Simulation summary

Compound & Space group & System & measured & Theory & Remark & Bulk modulus K [GPa] \\
\hline
tetragonal K$_{2}$Ca$_{2}$AsP & P4mm, #99 & - & - & PBE & - & 23 \\
monoclinic GaAlSb$_{2}$ & Cm, #8 & - & - & PET-MAD-S 1.6 (machine-learned potential) & - & 50 \\
NaNbO3 & R3c & - & NaNbO3 (Pbcm): bulk modulus = 157.5 GPa (298 K) & PBEsol & - & 118 \\
trigonal InBNP & P3m1, #156 & - & - & PBEsol & - & 136 \\
orthorhombic Ni$_{2}$W$_{3}$ & Immm, #71 & - & - & PET-OMat-S (machine-learned potential) & - & 241 \\
cubic Co & Fm$\bar{3}$m, #225 & - & bulk modulus = 187 GPa (fcc) & SevenNet-0 (machine-learned potential) & - & 123 \\
Pb5STe4 & I4/mmm & - & - & PET-OMat-S (machine-learned potential) & - & 39 \\
tetragonal Ba$_{2}$HfO$_{4}$ & I4/mmm, #139 & - & - & PBE & - & 109 \\
monoclinic GaAlSe$_{3}$ & C2/m, #12 & - & - & PET-OMat-S (machine-learned potential) & - & 55 \\
orthorhombic V$_{2}$O$_{5}$ & Pmmn, #59 & - & bulk modulus = 50 GPa & LDA & doubtful: it relaxed to a cell whose proportions differ from the given one's by over 8% & 112 \\
VPt3 & Pm-3m & - & - & r2SCAN & - & 251 \\
tetragonal Hg$_{2}$ZnSe$_{3}$ & I$\bar{4}$m2, #119 & - & - & PBEsol & - & 55 \\
rhombohedral V$_{2}$CoNiSi$_{2}$ & R3m, #160 & - & - & PET-OMat-S (machine-learned potential) & - & 180 \\
CdMnTe2 & P3m1 & - & Cd0.5Mn0.5Te (alloy, zincblende, F-43m): bulk modulus = 40 GPa (ultrasonic) & SevenNet-0 (machine-learned potential) & not the ground state & 35 \\
InAlO3 & P63/mmc & - & - & PBE & - & 183 \\
orthorhombic Sn$_{3}$Ge$_{3}$Pb$_{4}$ & Imm2, #44 & - & - & PBE & - & 33 \\
Ta2Nb5VN8 & P3m1 & - & - & PET-MAD-S 1.6 (machine-learned potential) & - & 226 \\
tetragonal InGaN$_{2}$ & P$\bar{4}$m2, #115 & - & - & PET-OMat-S (machine-learned potential) & - & 140 \\
tetragonal Sr$_{2}$PbHf$_{3}$O$_{9}$ & P4/mmm, #123 & - & - & MACE-MPA-0 (machine-learned potential) & - & 167 \\
cubic BaSnO$_{3}$ & Pm$\bar{3}$m, #221 & using the BaFeO$_{3}$ cell parameters & unstrained BaSnO3 (Pm-3m): bulk modulus = 145.8 GPa (polycrystal, 95% dense, ultrasonic pulse-echo) & r2SCAN & - & 299 \\
tetragonal Ta$_{2}$Nb$_{2}$CN$_{3}$ & P4/mmm, #123 & - & - & PBE & - & 319 \\
orthorhombic AgZn$_{2}$GaS$_{4}$ & Pmn2$_{1}$, #31 & - & - & PET-OMAD-S (machine-learned potential) & - & 73 \\
cubic PbGe & F$\bar{4}$3m, #216 & - & - & LDA & - & 47 \\
zinc-blende MgO & - & using the ZnO cell parameters & unstrained MgO (cubic, Fm-3m): bulk modulus = 160 GPa & r2SCAN & - & 128 \\
B2 WMo & - & CsCl-type before relaxation & - & revPBE & - & 284 \\
cubic NbP & Fm$\bar{3}$m, #225 & - & NbP (I41md): bulk modulus = 207 GPa (synchrotron XRD in a diamond anvil cell) & PBEsol & - & 184 \\
Sn3SiS8 & R-3m & - & - & PET-OMAD-S (machine-learned potential) & - & 46 \\
orthorhombic ZrTi$_{3}$Si$_{4}$ & Pmmm, #47 & - & - & PET-OMAD-S (machine-learned potential) & - & 127 \\
monoclinic HfZr$_{2}$Ti$_{3}$N$_{6}$ & Cm, #8 & - & - & MACE-MPA-0 (machine-learned potential) & - & 254 \\
rhombohedral In$_{2}$NTe & R$\bar{3}$m, #166 & - & - & PET-OMat-S (machine-learned potential) & - & 75 \\
tetragonal V$_{2}$ZnAl & P4/mmm, #123 & - & - & SevenNet-l3i5 (machine-learned potential) & - & 164 \\
Ga2TeSe & R3m & - & - & PBE+D3(BJ) & - & 29 \\